| compound | symmetry | case | theory | remark | result | observed |
|---|---|---|---|---|---|---|
| tetragonal Bi$_{2}$CdSi | I$\bar{4}$2d | - | PBEsol | - | volume 33.0 Å^3/atom | - |
| monoclinic ClNRb$_{4}$ | C2/m | -1.2% (001) biaxial strain | LDA | - | elastic strain energy 0.397 meV per atom; average in-plane stress (σ$_{xx}$ + σ$_{yy}$)/2 (tensile > 0) -0.142 GPa | - |
| indium gallium aluminum selenide In2GaAlSe6 | R3, No. 146 | - | PBEsol | - | volume 23.0 Å^3/atom | - |
| cubic KTaO$_{3}$ (potassium tantalum oxide) | Pm$\bar{3}$m | -3% (001) biaxial strain | PBEsol | - | elastic strain energy 39.94 meV per atom; average in-plane stress (σ$_{xx}$ + σ$_{yy}$)/2 (tensile > 0) -18.09 GPa | - |
| hexagonal gallium(II) telluride | - | - | PBE+D3(BJ) | - | second-order elastic constant C$_{44}$ 10.36 GPa; Poisson's ratio from the Hill-averaged bulk and shear moduli 0.234; electronic DOS in a window of about ±0.2 eV centered on the Fermi energy 0.016 states/eV per atom | - |
| orthorhombic AlAs$_{2}$In$_{2}$Sb | Imm2 | - | r2SCAN+rVV10 | - | volume 28.4 Å^3/atom | - |
| LuNi2B2C | I4/mmm | at 4 GPa | PBE | - | electronic DOS in a window of about ±0.2 eV centered on the Fermi energy 0.487 states/eV per atom | - |
| trigonal CGe$_{5}$Pb$_{2}$Si$_{4}$ | P3m1 | at 1.5 gigapascals | LDA | - | volume 20.0 Å^3/atom | - |
| orthorhombic MgO$_{2}$Zn | Pmc2$_{1}$ | under uniaxial strain of +1.6% in the [100] direction | LDA | - | volume 11.7 Å^3/atom | - |
| tetragonal As$_{2}$Ga$_{3}$Sb | I$\bar{4}$m2 | - | PBEsol | doubtful: the gap is so narrow that the bands may be crossed or inverted | calculated minimum direct energy gap 0.028 eV | - |
| orthorhombic S$_{3}$SeSn$_{2}$ | Pmc2$_{1}$ | under uniaxial strain of +2% in the [010] direction | PBE+D3(BJ) | - | cell length a 3.695 Å; lattice constant b 6.544 Å; length of lattice vector c 11.74 Å; crystal density 4.827 g cm⁻³; average distance from each atom to its closest neighbor 2.609 Å; minimum distance from S to its nearest neighbors 2.586 Å | - |
| zinc-blende indium(III) phosphide | - | - | r2SCAN+D3(BJ) | - | bulk elastic modulus 71 GPa | bulk modulus 71 GPa (from measured elastic constants) |
| hexagonal-diamond germanium | - | +3.6% (10$\bar{1}$0) biaxial strain | GFN1-xTB (tight binding) | without LO-TO splitting | highest Γ-point phonon frequency 221 cm⁻¹ | unstrained Ge (4-layer polytype, P63/mmc): highest zone-centre phonon 299 cm⁻¹ (powder, Raman) |
| tetragonal Ba$_{2}$BiO$_{6}$Ta | P4/mmm | at 4 gigapascals | CHGNet 0.3.0 (machine-learned potential) | - | volume 15.9 Å^3/atom | - |
| hexagonal HfN$_{2}$Zr | P$\bar{6}$m2 | - | PBE | - | electronic DOS in a window of about ±0.2 eV centered on the Fermi energy 0.270 states/eV per atom; ⟨v$_{F}$⟩ 4.615 10⁵ m/s | - |
| Ta7NbC8 | C2/m | +2% biaxial strain in the (001) plane | r2SCAN+D3(BJ) | - | electronic DOS in a window of about ±0.4 eV centered on the Fermi energy 0.321 states/eV per atom | - |